Calculated properties

Q: What does MACE-MPA-0 (machine-learned potential) give for the (11-20) surface of MnBi (P63/mmc) (8.6 Å film)?
A: The surface energy γ is 0.81 J m-2.

Q: What does PBEsol give for a substitutional W impurity at the Mo site (site 1 of 2) in MoN (P6_3/mmc) (6.25% W doping)?
A: The electronic density of states near the Fermi level (within about 0.4 eV) is 0.401 states/eV per atom.

Q: What does PET-OMat-S (machine-learned potential) give for CaF2-type CoSi2(1 1 0) (11.3 Å thick film)?
A: The surface energy γ is 1.64 J m-2.

Task: estimate the PBEsol result for In2Al2Ga4As5N3 (Pm).
Answer: ΔHf -0.21 eV/atom

Task: estimate the SevenNet-0 (machine-learned potential) result for Co2CdSi (P4/mmm).
Answer: ΔHf -0.23 eV/atom

In experiments on bulk AlP (F-43m), the band gap is 2.45 eV (300 K, indirect absorption edge).
Task: estimate the PBE0@PBE result for wurtzite AlP(10-10) (P6_3mc) (13.5 Å thick film).
Answer: computed E_gap 3.17 eV

Task: estimate the PBE result for Ag2CuSn(1 0 0) (Pmmn) (7.1 Å thick film).
Answer: nearest-neighbor distance averaged over all atoms 2.859 Å, separation of the film's two opposite outermost atomic planes 5.036 Å and separation of the closest pair of atoms 2.796 Å

Q: What does PET-MAD-S 1.6 (machine-learned potential) give for ScZr2CN2 (P3m1)?
A: The B0 is 201 GPa.

Task: estimate the PBE result for a neutral Sb-on-Ge antisite in a sheet of GeSb2Te4 (28-site supercell) (remark: doubtful).
Answer: vacuum work function 4.01 eV

Task: estimate the PBE+D3(BJ) result for a nanosheet of MoVS4 (Pmma) (2-layer-thick film).
Answer: cleaving energy 0.60 J m-2

Q: What does HSE06 give for a sheet of TiSeS?
A: The E_vac − E_CBM is 5.46 eV.

Experimentally, SnO2 (P42/mnm) has an ionisation energy of 7.9 eV (valence band maximum relative to vacuum).
Q: What does PBE0@PBE give for rutile SnO2(0 0 1) (P4_2/mnm) (6.4 Å thick film)?
A: The ionisation energy is 8.74 eV.

Q: What does HSE06@PBE give for GeSi2(0 1 0) (Imma) (11.7-Å-thick slab passivated with hydrogen)?
A: The computed minimum direct band gap is 1.453 eV.

Task: estimate the PBEsol result for a (110) film of Al (about 7 Å thick, with Ag for the outermost Al).
Answer: electronic density of states near the Fermi level (within about 0.2 eV) 0.346 states/eV per atom

Task: estimate the r²SCAN result for trigonal Te(0001) (P3_221) (17.9 Å thick film).
Answer: nearest-neighbor distance averaged over all atoms 2.765 Å, separation of the film's two opposite outermost atomic planes 15.05 Å and separation of the closest pair of atoms 2.673 Å

Q: What does r²SCAN give for the (0 0 1) surface of vaesite (NiS2) (11.0 Å thick film) (remark: doubtful: it includes the strain energy of another functional's geometry)?
A: The surface energy γ is 0.16 J m-2.

Task: estimate the r²SCAN result for ordered AlP0.75As0.25(0 1 0) (Cm) (3.9 Å thick film).
Answer: computed E_gap 2.58 eV

Q: What does SevenNet-0 (machine-learned potential) give for ScIn3O6 (R3)?
A: The C44 is 56.28 GPa, the Poisson's ratio (Voigt–Reuss–Hill average) is 0.338, the longitudinal sound velocity vl (polycrystalline) is 6.096 km/s, the transverse wave speed cT in a polycrystalline solid is 3.014 km/s and the θD from elastic constants is 428.7 K.

When CaTe (Fm-3m) is measured, the volume is 31.93 Å³/atom (diffraction).
Q: What does PET-MAD-S 1.6 (machine-learned potential) give for rock-salt CaTe (Fm-3m)?
A: The cell volume per atom is 32.5 Å3/atom.

Q: What does PBE+D3(BJ) give for a nanosheet of LaZrBr2 (R3m) (2-layer-thick film) (remark: doubtful)?
A: The vacuum work function is 4.18 eV.

Q: What does PBEsol give for neutral interstitial Na in ordered Na0.5Li0.5NbO3 (R3) (pure-element reservoirs, 40-atom supercell) (remark: doubtful: it includes the strain energy of another functional's geometry)?
A: The energy of formation is 0.49 eV.

Task: estimate the PBE result for neutral interstitial N in GaAlNP (P3m1) (pure-element reservoirs, 36-atom supercell) (remark: doubtful: it includes the strain energy of another functional's geometry).
Answer: energy of formation 0.95 eV

Task: estimate the vdW-DF-C09 result for SnC(10-10) (P6_3mc) (9.2-Å-thick slab passivated with hydrogen).
Answer: ionisation energy 4.52 eV

Q: What does r²SCAN give for LaNiBN(0 0 1) (P4/nmm) (22.4 Å thick film)?
A: The vacuum work function is 2.08 eV.

Q: What does r2SCAN+SOC give for Al3N2As(1 0 0) (Imm2) (8.2 Å thick film)?
A: The E_vac − E_CBM is 3.54 eV.

Q: What does PET-OMat-S (machine-learned potential) give for ordered Sc0.4In0.4Al0.2N (C2/m)?
A: The cell volume per atom is 11.6 Å3/atom.

Q: What does PBE0 give for a substitutional Ni impurity at the Zn site (site 2 of 6) in ordered Mg0.25Zn0.75O (Pm) (1 in every 12 substituted)?
A: The M_tot per cell is 2 Bohr magnetons and the max. atomic spin moment ms is 1.733 Bohr magnetons.

Task: estimate the PBEsol result for S substituting for Br in H2Cd2O2BrCl (P3m1) (1 in 4).
Answer: a 3.658 Å, unit cell dimension c 10.55 Å, average distance from the impurity site to the 6 nearest atoms 2.731 Å and change in cell volume per atom -0.669 %

Task: estimate the PBEsol result for the neutral N vacancy in ordered Ta0.5Nb0.5N (P-6m2) (pure-element reservoirs, 36-atom supercell).
Answer: energy of formation 4.98 eV

Q: What does PBE give for a substitutional Nb impurity at the Mo site (next to 3 S and 3 Se) in ordered MoS0.5Se1.5 (P-3m1) (1 in every 12 substituted) (remark: doubtful)?
A: The M_tot per cell is 0.000 Bohr magnetons and the max. atomic spin moment ms is 0.000 Bohr magnetons.

Q: What does PBE give for ordered Hf0.5Ti0.5O2(0 1 0) (P2_12_12) (10.2 Å thick film)?
A: The ionisation energy is 6.74 eV.

Q: What does r2SCAN+rVV10 give for TaVN2(1 0 0) (Imm2) (5.7 Å thick film)?
A: The computed E_gap is 0.00 eV.